- thiourea (CH4N2S) (Pnma), under 4 GPa pressure: DD-r²SCANH theoretical band gap 5.38 eV
- AlGaN2 (P3m1), +2.4% uniaxial deformation along [0001]: DFT (PBEsol) mean transverse strain -0.431 %
- AlPd2Ti (P63/mmc): DFT (PBEsol) volume 15.5 Å³/atom
- TiMnIr6 (P-6m2): r2SCAN meta-GGA density of states within about 0.2 eV of the Fermi level 0.831 states/eV per atom, spin polarisation near the Fermi level 23.60 %, shear modulus (Hill average) 147.9 GPa, Young's modulus (Hill average) 378.9 GPa, elastic constant C11 510.0 GPa, elastic constant C12 161.9 GPa
- LaMg2O6Ta (R-3), +3% uniaxial deformation along [11-20]: DFT (PBEsol) theoretical band gap 4.07 eV
- AlFeOsTi (F-43m): r2SCAN meta-GGA elastic Debye temperature 407.5 K
- Br2CSe4 (Pna21), under 0.5 GPa pressure: r²SCAN+D3(BJ) lowest optical phonon at the zone centre (negative if imaginary) 18.97 cm⁻¹
- Cd2O8STe (P-4m2), constrained to the Mg2TeSO8 lattice: DFT (PBEsol) (remark: doubtful) hole mass (harmonic mean over directions) 3.675 m_e
- Al2Mg2Se5 (P-3m1), under 3 GPa pressure: HSE06+D3 lattice constant a 3.800 Å, lattice constant c 15.57 Å, density 4.243 g/cm³, mean distance to the nearest neighbour 2.424 Å, shortest distance from Se to its first shell of neighbours 2.263 Å, longest distance from Se to its first shell of neighbours 2.691 Å [experiment: Al2Mg2Se5 (P-3m1) at ambient pressure: a = 3.88 Å]
- CdSeSnTe (Pmmm), under 2 GPa pressure: r2SCAN meta-GGA lattice constant a 5.984 Å, lattice constant b 5.972 Å, lattice constant c 5.973 Å, density 6.810 g/cm³, mean distance to the nearest neighbour 2.986 Å, mean distance from the Cd site to its 6 nearest neighbours 2.988 Å
- Au3Hf2Rh (P4mm): OFR2 formation energy -0.71 eV/atom
- Cl6Ge2LiNa (R3): MACE-MPA-0 (machine-learned potential) bulk modulus 7 GPa
- Na2CO3 (P63/mmc), -0.5% biaxial strain in the (0001) plane: BEEF-vdW volume 12.7 Å³/atom [experiment: unstrained Na2CO3 (C2/m): volume = 11.56 Å³/atom (295 K, diffraction)]
- Cu4S6SiSn (Cm): r²SCAN+SOC (remark: doubtful: it includes the strain energy of another functional's geometry) formation energy -0.50 eV/atom
- AgPd2Zn (P4/mmm), Cmmm symmetry prior to relaxation: DFT (PBEsol) formation energy -0.29 eV/atom
- Au7Zn2 (P-31m): SevenNet-l3i5 (machine-learned potential) lowest optical phonon at the zone centre (negative if imaginary) 32.79 cm⁻¹
- Zr5MoCu2 (I4/mmm), on the lattice of Ti5MoCu2: OFR2 density of states within about 0.2 eV of the Fermi level 0.900 states/eV per atom
- O11Sb4Ta2 (P-1), under biaxial strain of +3% in the (001) plane: r²SCANh theoretical band gap 3.81 eV
- CuMgRuZn (Pmmm): DFT (PBEsol) volume 13.5 Å³/atom
- FHOSr (P63mc), +4.5% [1-100]/[11-20] shear strain: HSE06 hybrid DFT electron effective mass 0.50 m_e
- Al2N5Sc2Y (R3m), under biaxial strain of -2% in the (0001) plane: SevenNet-0 (machine-learned potential) volume 10.7 Å³/atom
- RhTi2 (I4/mmm), under 7.5 GPa pressure: DFT (PBEsol) density of states within about 0.2 eV of the Fermi level 0.436 states/eV per atom, mean Fermi velocity 4.480 10⁵ m/s
- B2CaPt6 (P6/mmm), under 1.5 GPa pressure: rMS-RPBEl volume 16.1 Å³/atom
- AlCo3MoV3 (P-6m2): HSE06 hybrid DFT density of states within about 0.2 eV of the Fermi level 0.586 states/eV per atom
- MnPb4Se4Te (I-4): DFT (PBEsol) volume 29.0 Å³/atom
- Ag2Al (I4/mmm): DFT (PBEsol) density of states within about 0.2 eV of the Fermi level 0.216 states/eV per atom, mean Fermi velocity 12.07 10⁵ m/s, elastic constant C11 120.3 GPa, elastic constant C12 120.6 GPa, elastic constant C13 104.3 GPa, elastic constant C33 151.2 GPa
- HgMg3Se3Te (R3m): RS-DDH theoretical band gap 2.08 eV
- AlSi2Y (P-3m1): r2SCAN meta-GGA volume 19.7 Å³/atom
- molybdenum iron boride (P4/mbm), under biaxial strain of +0.8% in the (110) plane: SevenNet-l3i5 (machine-learned potential) energy relative to the unstrained cell 2.054 meV/atom, mean in-plane stress, positive in tension 3.855 GPa
- CTe2 (Pbcn), at 1.5 GPa: HSE06+D3 (remark: without LO-TO splitting) highest zone-center phonon 1138 cm-1
- B2Nb4SeSn (P-6m2): MACE-MPA-0 (machine-learned potential) elastic constant C44 84.41 GPa, Poisson's ratio (Hill average) 0.263, longitudinal speed of sound in a polycrystal 5.668 km/s, transverse speed of sound in a polycrystal 3.216 km/s, elastic Debye temperature 424.9 K
- FeNi3Pt3 (R3m): PET-OMat-S (machine-learned potential) bulk modulus 208 GPa